Simulation summary

crystal	symmetry	case	functional	mean atomic volume [Å³ per atom]	experiment
Cu2Al2S3Se	C2	-	PET-MAD-S 1.6+D3(BJ) (machine-learned potential)	18.8	-
α-Ti	P63/mmc	-	PBE	17.4	volume 17.64 Å³/atom (diffraction)
Cs$_{2}$LuAgI$_{6}$	Fm$\bar{3}$m	-	PBEsol	40.9	-
RbKSn2O3	R-3m	-0.5% biaxial strain in the (0001) plane	SevenNet-0+D3(BJ) (machine-learned potential)	21.5	-
Fe$_{5}$Pt$_{3}$Ni$_{2}$	P4/mmm	-0.75% uniaxial strain along [100]	PET-OMat-S (machine-learned potential)	12.7	-
Hf$_{4}$C$_{3}$N	Cmmm	-1.5% uniaxial strain along [100]	PBEsol	11.9	-
Al4TeSeO2	Fmm2	-	PBE	24.1	-
ordered InAs$_{0.5}$Sb$_{0.5}$	P$\bar{4}$m2	-	PBE	33.2	-